First-principles data

With r2SCAN meta-GGA, we obtain for RbScO2 in P63/mmc a calculated smallest direct band-gap energy Eg,dir of 4.44 eV.
With r2SCAN meta-GGA, we obtain for Rb2LiNbO4 (rubidium lithium niobium oxide) in P2_1 a calculated smallest direct band-gap energy Eg,dir of 4.98 eV.
With HSE06 hybrid DFT, we obtain for CaCl3I in Cm a calculated smallest direct band-gap energy Eg,dir of 2.83 eV.
With HSE06 hybrid DFT, we obtain for Ca3Ti2O7 (calcium titanium oxide) in Cmc2_1 a calculated smallest direct band-gap energy Eg,dir of 4.11 eV. In experiments on it, the band gap is 3.94 eV (single crystal, 300 K, optical absorption).
Calculations on cesium chlorate in R3m with HSE06 hybrid DFT yield a calculated smallest direct band-gap energy Eg,dir of 6.99 eV.
With HSE06 hybrid DFT, we obtain for NaCuTe (sodium copper telluride) in Pnma a calculated smallest direct band-gap energy Eg,dir of 1.55 eV, a mass per unit volume of 5.32 g/cm3 and an energy above the convex hull of competing phases of 20 meV/atom.
Calculations on LaO6SbTi in P312 with HSE06 hybrid DFT yield a calculated smallest direct band-gap energy Eg,dir of 4.83 eV.
With HSE06 hybrid DFT, we obtain for TlYSe2 in P63/mmc a calculated smallest direct band-gap energy Eg,dir of 2.84 eV and a calculated fundamental gap including spin–orbit effects of 1.53 eV.
With HSE06 hybrid DFT, we obtain for NaCaP (sodium calcium phosphide) in P4/nmm a calculated smallest direct band-gap energy Eg,dir of 2.12 eV.
With r2SCAN meta-GGA, we obtain for Ca4Ge2MgN6 in Fddd a calculated smallest direct band-gap energy Eg,dir of 2.85 eV.
Calculations on tantalum dioxide in P2_1/c with r2SCAN+rVV10 yield a calculated smallest direct band-gap energy Eg,dir of 0.67 eV. When TaO2 (P42/mnm) is measured, the band gap is 0.3 eV (film, spectroscopic ellipsometry).
Calculations on BeAs2 (beryllium arsenide) in C222_1 with HSE06 hybrid DFT yield a calculated smallest direct band-gap energy Eg,dir of 2.06 eV.
With HSE06 hybrid DFT, we obtain for Mn2NaSbSe in I4mm a calculated smallest direct band-gap energy Eg,dir of 1.44 eV.
With HSE06 hybrid DFT, we obtain for GePb7S8 in P2_13 a calculated smallest direct band-gap energy Eg,dir of 1.66 eV.
Calculations on Mg3ZnO4 (magnesium zinc oxide) in I4/mmm with HSE06 hybrid DFT yield a calculated smallest direct band-gap energy Eg,dir of 5.47 eV.
Calculations on InAl4P5 (indium aluminum phosphide) in I-4 with HSE06 hybrid DFT yield a calculated smallest direct band-gap energy Eg,dir of 2.77 eV.
With HSE06 hybrid DFT, we obtain for BrTeY in Pmmn a calculated smallest direct band-gap energy Eg,dir of 2.17 eV.
Calculations on alpha-germanium monosulfide with HSE06 hybrid DFT yield a calculated smallest direct band-gap energy Eg,dir of 1.70 eV. When GeS (Pnma) is measured, the smallest direct gap is 1.59 eV (single crystal, 295 K, photoreflectance).
Calculations on Cs2AgLaCl6 in Fm-3m with HSE06 hybrid DFT yield a calculated smallest direct band-gap energy Eg,dir of 5.47 eV.
With HSE06 hybrid DFT, we obtain for LaPaO4 (lanthanum protactinium oxide) in R-3m a calculated smallest direct band-gap energy Eg,dir of 5.20 eV.
Calculations on α-strontium cyanamide with HSE06 hybrid DFT yield a calculated smallest direct band-gap energy Eg,dir of 5.48 eV.
With HSE06 hybrid DFT, we obtain for CsMgH3 (cesium magnesium hydride) in R-3m a calculated smallest direct band-gap energy Eg,dir of 4.33 eV.
With r2SCAN meta-GGA, we obtain for As2SnTe4 in R-3m a calculated smallest direct band-gap energy Eg,dir of 0.37 eV.
With HSE06 hybrid DFT, we obtain for AsGePt in P2_1/c a calculated smallest direct band-gap energy Eg,dir of 0.51 eV, a calculated fundamental gap including spin–orbit effects of 0.20 eV and a mass per unit volume of 10.55 g/cm3.